First-principles data

Measurements on unstrained AgAlSe2 (I-42d) find a volume of 23.83 Å³/atom (diffraction). DFT-r2SCAN predicts that AgAlSe2 (P3m1) (-1% (0001) biaxial strain) has a volume of 21.1 Å3/atom. DFT-PBEsol gives AlGaTa2O8 (Cm) an elastic Debye temperature θD of 483.0 K. HSE06+D3 gives YVS4 (P-1) (at p = 3 GPa) a calculated band gap Eg of 2.17 eV. DFT-r2SCAN predicts that In3AsS3 (Cm) (uniaxial strain ∥ [001]: +3%) has a frequency of the lowest Γ-point optical mode (negative values denote imaginary frequencies) of 34.10 cm-1. DFT (LDA) predicts that Al2B3As3Sb2 (Imm2) has a volume of 18.5 Å3/atom. DFT-PBEsol predicts that CrRh (Pmma) has a ΔEf of -0.09 eV/atom. As measured, ZnO (P63mc) has a volume of 11.80 Å³/atom (diffraction). DFT-HSE06 gives ZnO (R3m) a volume of 11.9 Å3/atom. DFT-r2SCAN predicts that CoAl7 (Fm-3m) (remark: without LO-TO splitting) has a maximum zone-center phonon frequency (no LO-TO splitting) of 410 cm-1. DFT-r2SCAN predicts that W6Pb2GeP3 (Cmm2) has an average distance from Pb to its 14 nearest neighbors of 3.108 Å. r2SCAN-L gives η-AuSn4 (Ccce) a mean density of states in a window of roughly ±0.2 eV centred on EF of 0.436 states/eV per atom. DFT-PBEsol predicts that hcp Ru (P63/mmc) (remark: doubtful: the k-mesh, or the interpolation on it, may be too coarse) has a frequency of the lowest Γ-point optical mode (negative values denote imaginary frequencies) of 199.8 cm-1. MACE-MPA-0 (machine-learned potential) gives Nb3Co4Cu (I4/mmm) a compression modulus of 196 GPa.